Nb8CuNi3Ga12 (R-3m, no. 166)
functional: r²SCAN
volume: 14.6 Å³/atom

montroydite (mercury oxide) (Pnma, no. 62), uniaxial strain ε = -0.75% along [100]
functional: r2SCAN+D3(BJ)
volume: 16.2 Å³/atom
measured: unstrained HgO (Pnma): volume = 16.07 Å³/atom (diffraction)

YLaAl4 (F-43m, no. 216)
functional: PBEsol
volume: 20.9 Å³/atom

stannite copper cadmium germanium selenide (I-42m, no. 121), (001) biaxial strain, ε = +2%
functional: PBEsol+D3(BJ)
volume: 22.2 Å³/atom